First-principles data

Calculations on Sb5AlN3P3 in P3m1 with PET-OMat-S (machine-learned potential) yield a cell volume per atom of 25 Å³ per atom.
Calculations on Ag2BaS2SiTe2 in #5 (+1.6% (001) biaxial strain) with SevenNet-l3i5 (machine-learned potential) yield a cell volume per atom of 29 Å³ per atom.
Calculations on Cl2INa in #194 with r2SCAN yield a cell volume per atom of 32 Å³ per atom.
With r2SCAN, we obtain for AsGaIn3P3 in #6 (at 6 GPa) a cell volume per atom of 23 Å³ per atom.
With HSE06, we obtain for Ge4Se5Sr in #71 a cell volume per atom of 24 Å³ per atom.
With WC, we obtain for AsO4Sc in #65 a cell volume per atom of 11 Å³ per atom.
With r2SCAN, we obtain for OSSr2 in #166 a cell volume per atom of 22 Å³ per atom.
Calculations on As2B3InP2 in #8 with GAM yield a cell volume per atom of 16 Å³ per atom.
With MACE-MPA-0 (machine-learned potential), we obtain for Ge4Ni2TiZr in #99 (at 15 GPa) a cell volume per atom of 14 Å³ per atom.
With PBEsol+D3(BJ), we obtain for Ga4Pb in I4/m a cell volume per atom of 19 Å³ per atom.
Calculations on Fe2MoNiTa2 in #12 with HSE06 (remark: doubtful) yield a cell volume per atom of 15 Å³ per atom.
With PET-OMat-S (machine-learned potential), we obtain for normal spinel Al2MgO4 (under uniaxial strain of -1.5% in the [111] direction) a cell volume per atom of 10 Å³ per atom. When unstrained Al2MgO4 (Fd-3m) is measured, the volume is 9.87 Å³/atom (diffraction).